Simulation summary

With EAM (force field), we obtain for NiAl (R-3m) a volume per atom of 12 Å³ per atom. In the lab, NiAl (Pm-3m) shows a volume of 11.96 Å³/atom (diffraction).

With GGA-PBE, we obtain for Cs4InNbBr12 (R-3m) an a of 7.998 Å, a lattice parameter c of 39.25 Å, a volumetric mass density of 3.891 g/cc and an average nearest-neighbor distance of 2.865 Å.

Calculations on Hf4ZrN5 (I4/mmm) (-2% biaxial strain in the (001) plane) with r²SCAN yield a DOS near E_F (about ±0.2 eV) of 0.279 states/eV per atom and a mean in-plane normal stress in the tension-positive convention of -15.37 GPa.

Calculations on Cd4S3Se (Cm) (under biaxial strain of -4.5% in the (001) plane) with PET-OMAD-S (machine-learned potential) yield a strain-induced change in total energy of 23.38 meV per atom and a mean in-plane normal stress in the tension-positive convention of -3.316 GPa.

With LAK, we obtain for BaMnZn2 (P4/mmm) (spin-polarized, FM) a DOS near E_F (about ±0.4 eV) of 0.473 states/eV per atom, a spin polarisation in the vicinity of the Fermi level of -7.28 % and a highest spin magnetic moment among all atomic sites of 4.050 μB.

Calculations on LiCaAlAs2 (Pmmm) with PET-OMat-S (machine-learned potential) yield a bulk modulus B of 35 GPa.

Calculations on Hf2Zr2TiN5 (R-3m) with GGA-PBEsol yield a volume per atom of 11 Å³ per atom.

With r2SCAN+D3(BJ), we obtain for Rb4GaVF12 (P-3m1) (remark: doubtful) a relative permittivity ε_r (electronic contribution, averaged over directions) of 2.328.

Calculations on Sr2MnF6 (Cmce) with PBE+U yield a magnetization M of 0.0 μB/atom.

With revPBE, we obtain for Hg3Zn2SeTe4 (R3m) (-1.5% biaxial (0001) strain at constant perpendicular cell length) a calculated E_gap of 0.0 eV.

With HSE06@PBE, we obtain for In2GeSiO7 (Cm) a calculated lowest direct bandgap of 3.947 eV.

Calculations on BaAlSiH (P3m1) with GW (G0W0 from PBE) (remark: doubtful: the step to a band edge, which was taken from another method's bands, may not hold here) yield a calculated E_gap of 1.0 eV.

Calculations on rocksalt CdTe (Fm-3m) (under biaxial strain of +1% in the (001) plane) with SevenNet-l3i5 (machine-learned potential) yield a strain-induced change in total energy of 1.359 meV per atom and a mean in-plane normal stress in the tension-positive convention of 0.738 GPa.

With LDA, we obtain for V2SbAsS6 (Cm) (remark: doubtful: it includes the strain energy of another functional's geometry) a formation energy from the elements of -0.5 eV/atom.

With GGA-PBE, we obtain for Ti6CoCu (P-6m2) a DOS near E_F (about ±0.2 eV) of 1.388 states/eV per atom, a spin polarisation in the vicinity of the Fermi level of 1.44 % and a highest spin magnetic moment among all atomic sites of 0.056 μB.

With GGA-PBE, we obtain for Ni2InAs (Pmn21) a volumetric mass density of 8.252 g/cc, an average nearest-neighbor distance of 2.443 Å, an a of 3.431 Å, a b of 6.128 Å, a lattice parameter c of 5.879 Å and an average of the 8 shortest interatomic distances from the In site of 2.813 Å.

With r2SCAN+D3(BJ), we obtain for W2SSe3 (C2/m) (+3% biaxial (100) strain at constant perpendicular cell length) a strain-induced change in total energy of 27.03 meV per atom and a mean in-plane normal stress in the tension-positive convention of 6.945 GPa.

Calculations on ZrTiN2 (P-6m2) with GGA-PBEsol yield a volume per atom of 11 Å³ per atom.

With GW (G0W0 from PBE), we obtain for zincblende SiGe (at 4 GPa) a calculated lowest direct bandgap of 3.174 eV.

Calculations on Ni4AgPdSn2 (R3m) with PET-OMat-S (machine-learned potential) yield a lowest zone-centre optic mode frequency (negative when imaginary) of 28.58 cm⁻¹.

Calculations on w-BN (P63mc) with PET-OMAD-S+D3(BJ) (machine-learned potential) yield a lowest zone-centre optic mode frequency (negative when imaginary) of 447.3 cm⁻¹.

Calculations on half-Heusler MnPtSn (at 12 GPa) with GGA-PBEsol yield an a of 5.955 Å, a volumetric mass density of 11.60 g/cc, an average nearest-neighbor distance of 2.579 Å, a shortest Pt–neighbor distance in the first coordination shell of 2.579 Å, a first-shell Pt bond distance (max.) of 2.579 Å and a ΔV/V of -7.816 %. As measured, MnPtSn (cubic half-Heusler, F-43m) at ambient pressure has a = 6.25 Å (300 K, powder XRD).

Calculations on Al4AsSb3 (P3m1) with GGA-PBE (remark: without LO-TO splitting) yield a highest phonon wavenumber at q = 0 (without LO–TO splitting) of 342 cm⁻¹.

Calculations on CsPbBr2Cl (P4/mmm) (+0.8% biaxial strain in the (100) plane) with SevenNet-0+D3(BJ) (machine-learned potential) yield a strain-induced change in total energy of 0.866 meV per atom and a mean in-plane normal stress in the tension-positive convention of 0.425 GPa.

Calculations on ZrMoCN (P3m1) with PET-MAD-S 1.6 (machine-learned potential) yield a formation energy from the elements of -0.8 eV/atom.

With GGA-PBE, we obtain for Sc2FeBiO6 (R3) a hole effective mass (harmonic mean over directions) of 2.642 mₑ and a highest spin magnetic moment among all atomic sites of 4.017 μB.

Calculations on ScSbTe3 (P3m1) with PBE+D3(BJ) yield a hole effective mass (harmonic mean over directions) of 0.724 mₑ.

Calculations on FePtPdNi (Pmmm) (+2% uniaxial strain parallel to [010]) with GGA-PBEsol yield a magnetization M of 1.2 μB/atom.

With HSE06@PBE, we obtain for an atomically thin sheet of Pb3GeSe4 (remark: doubtful) an IP of 4.2 eV.

With HSEsol, we obtain for an atomically thin sheet of HfVS4 a highest spin magnetic moment among all atomic sites of 1.395 μB.

With r²SCAN, we obtain for Sn3Si7 (I-4m2) (+0.75% uniaxial strain parallel to [001]) a DOS near E_F (about ±0.2 eV) of 0.111 states/eV per atom, a strain-induced change in total energy of 0.396 meV per atom and a uniaxial normal stress (compression negative) of 0.739 GPa.

With GGA-PBE, we obtain for ScInN2 (R-3m) a lowest zone-centre optic mode frequency (negative when imaginary) of 124.3 cm⁻¹ and a relative permittivity ε_r (electronic contribution, averaged over directions) of 9.251.